LiCoF4 (No. 14), uniaxial [100] strain of -3%; PBE (remark: not the ground state); unit-cell parameter a 5.364 Å; b-axis lattice constant 4.845 Å; c 5.594 Å; crystallographic density Dx 3.522 g/cm^3; nearest-neighbor distance averaged over all atoms 1.917 Å; minimum first-shell coordination distance d_min of F 1.836 Å [experimental value: LiCoF4 (P21/c): a = 5.435, b = 4.653, c = 5.539 Å (170 K, neutron powder diffraction, on the paper's own axes)]
CaZnCl4, 2D form; PBE; unit-cell parameter a 3.849 Å; b-axis lattice constant 6.683 Å; nearest-neighbor distance averaged over all atoms 2.546 Å; geometric thickness (center to center of the outermost atoms) 2.838 Å; minimum first-shell coordination distance d_min of Cl 2.477 Å; distance from chlorine to the furthest atom in its first coordination sphere 2.745 Å